Calculated properties

formula; space group; system; theory; remark; formation energy [eV per atom]; experimental value
W₃Tc; Pm3̄n; -; DFT (PBEsol); -; 0.06; -
Na2O; Fm-3m; -; revPBE+D3; -; -1.35; formation enthalpy -414.22 kJ/mol (298.15 K)
ordered Cd₀.₂₅Mg₀.₇₅O; P4̄m2; -; DFT (r2SCAN); -; -2.45; -
germanium selenide; F4̄3m; -; DFT-LDA; -; 0.12; GeSe (Pnma): formation enthalpy -50.3 kJ/mol (298.15 K, fluorine combustion calorimetry)
ordered GeSe₀.₂₅Te₀.₇₅; P4/mmm; -; DFT (PBEsol); -; -0.12; -
GeBi₂Te₄; I4̄m2; -; DFT (PBE); -; -0.06; GeBi2Te4 (alloy, R-3m): formation enthalpy -114 kJ/mol, or -0.1688 eV/atom (quantitative DTA)
Cd₃MgZnSeTe₄; C222; -; PET-OMat-S (machine-learned potential); -; -0.57; -
Na₂PdH₄; I4/mmm; -; DFT-LDA; doubtful: it includes the strain energy of another functional's geometry; -0.35; -
ordered Na₀.₅Li₀.₅S; P3̄m1; -; MACE-MPA-0+D3(BJ) (machine-learned potential); -; -0.98; -
YInAl2N4; P4/mmm; -; PET-OMat-S+D3(BJ) (machine-learned potential); -; -0.79; -
In₂BSb₃; Imm2; -; DFT (PBEsol); -; 0.20; -
TiYAl₂O₆; P4/mmm; -; SevenNet-l3i5 (machine-learned potential); -; -2.72; -
In₃Al₂GaP₃As₃; Cm; -; DFT (PBE); -; -0.36; -
KLiSO; P3m1; -; revPBE; doubtful: it includes the strain energy of another functional's geometry; -0.92; -
Sn2GeSi; R3m; -; PET-OMAD-S (machine-learned potential); -; 0.16; -
niobium carbide; P6̄m2; -; SCAN; doubtful: it includes the strain energy of another functional's geometry; -0.20; NbC (face-centred cubic, Fm-3m): formation enthalpy -140.6 kJ/mol
Cd2STe; P3m1; P3m1 order with 38% unlike pairs; DFT (PBE); doubtful: it includes the strain energy of another functional's geometry; -0.49; -
ordered Sn₀.₄Ge₀.₆; Cm; -; PET-MAD-S 1.6 (machine-learned potential); -; 0.04; -
Na₄ReN₂S; P4/mmm; -; DFT (PBEsol); -; -0.41; -
RbHf₂PCl₆; P4/mmm; -; DFT (PBEsol); -; -0.97; -
cobalt ferrite; Fd3̄m; -; RPBE; doubtful: it includes the strain energy of another functional's geometry; -0.89; formation enthalpy -1087.4 kJ/mol (298 K)
AsGaSe₂Te; R3m; -; optB88-vdW; doubtful: it includes the strain energy of another functional's geometry; -0.18; -
ordered ZnS₀.₅Se₀.₅; P3m1; -; PET-OMat-S (machine-learned potential); -; -0.75; -
Ba₃ZrTi₂O₉; P4mm; -; DFT (PBE); doubtful: it includes the strain energy of another functional's geometry; -3.13; -